LaYCu<sub>2</sub>O<sub>4</sub> in P-3m1, no. 164 was studied in GAM, where its energy of formation equals -2.06 eV/atom.

Within PBEsol, Ag<sub>3</sub>Zn in Pm-3m, no. 221 (constrained to the Ag<sub>3</sub>Hg lattice) (remark: without LO-TO splitting) is found to have a top optical phonon of 135 cm-1.

Within r2SCAN, Cu<sub>2</sub>Ge in P4/nmm, no. 129 is found to have an energy of formation of 0.08 eV/atom.

Within r2SCAN+D3(BJ), As<sub>2</sub>SO<sub>2</sub> in C2, no. 5 is found to have a hole mass (harmonic mean over directions) of 0.940 m_e.

Pb<sub>6</sub>SSe<sub>3</sub>Te<sub>2</sub> in P3m1, no. 156 was studied in PBEsol, where its energy of formation equals -0.47 eV/atom.

Within PET-MAD-S 1.6 (machine-learned potential), brannerite-type ZnV<sub>2</sub>O<sub>6</sub> (under biaxial strain of -3% in the (010) plane) is found to have a volume of 10.6 Å³/atom. As measured, unstrained ZnV2O6 (C2) has a volume of 11.07 Å³/atom (diffraction).

Within HISS, Mn<sub>2</sub>Hf<sub>2</sub>CSi<sub>2</sub> in I4/mmm, no. 139 (FM) is found to have a density of states within about 0.4 eV of the Fermi level of 0.299 states/eV per atom, a spin polarisation near the Fermi level of 15.61 % and a largest spin moment on one atom of 1.746 μB.

HfZr2Pd4Ge2Si2 in Immm was studied in HSE06, where its calculated band gap equals 0.00 eV.

Within rVV10, VSn<sub>4</sub>Te<sub>10</sub> in P-3m1, no. 164 (-1% axial strain in the [11-20] direction) is found to have a calculated band gap of 0.00 eV.

Within rVV10, TiTa<sub>3</sub>C<sub>2</sub> in C2/m, no. 12 (remark: doubtful: it includes the strain energy of another functional's geometry) is found to have an energy of formation of -0.60 eV/atom.

Al6BSb7 in R3m was studied in HSE06 (remark: doubtful), where its calculated smallest direct gap equals 0.208 eV.

TiSe<sub>5</sub> in Cmcm, no. 63 (under biaxial strain of -1.2% in the (010) plane) was studied in r2SCAN+D3(BJ), where its lattice constant a equals 3.520 Å, its lattice constant b equals 13.46 Å, its lattice constant c equals 11.99 Å, its density equals 5.179 g/cm³, its mean distance to the nearest neighbour equals 2.487 Å and its shortest distance from Ti to its first shell of neighbours equals 2.609 Å.

Within HSE06, RuP in Immm, no. 71 is found to have a volume of 13.3 Å³/atom.

Within PET-OMat-S (machine-learned potential), V<sub>2</sub>WMo<sub>2</sub> in R-3m, no. 166 (remark: without LO-TO splitting) is found to have a top optical phonon of 270 cm-1.

Within PET-MAD-S 1.6 (machine-learned potential), Mg6Si2NF in Fm-3m (-0.8% biaxial strain in the (111) plane) is found to have a volume of 15.1 Å³/atom.

MnPt3Ni4 in P4/mmm was studied in r2SCAN (remark: not the ground state; doubtful), where its lowest optical phonon at the zone centre (negative if imaginary) equals 59.51 cm⁻¹.

Within r2SCAN, Ta<sub>15</sub>Ru in Pm-3m, no. 221 is found to have a volume of 17.8 Å³/atom.

Within r2SCAN, SrCaPb in Pnma, no. 62 (strained +3.6% in shear between [010] and [001]) is found to have a mean distance to the nearest neighbour of 3.292 Å, a shortest distance from Sr to its first shell of neighbours of 3.485 Å and a longest distance from Sr to its first shell of neighbours of 4.006 Å.

Ga<sub>3</sub>Al<sub>3</sub>As<sub>2</sub>Sb<sub>4</sub> in P3m1, no. 156 was studied in r2SCAN, where its volume equals 27.2 Å³/atom.

Within rigid-ion Morse (force field), Al<sub>2</sub>TiO<sub>5</sub> in Pnnm, no. 58 (under biaxial strain of +3% in the (010) plane) is found to have a volume of 12.0 Å³/atom.

Co<sub>2</sub>Pt<sub>7</sub> in P-31m, no. 162 (constrained to the Rh<sub>2</sub>Pt<sub>7</sub> lattice) was studied in PBEsol+DMFT, where its calculated band gap equals 0.00 eV.

Within BEEF-vdW, Ga5AlN3As3 in P3m1 is found to have a volume of 17.3 Å³/atom.

Within GAM, Cs2InF5 in P4/mmm is found to have a volume of 24.9 Å³/atom.

Within PBEsol, Cu<sub>2</sub>HgGeSe<sub>3</sub>Te in Ama2, no. 40 is found to have a volume of 24.1 Å³/atom.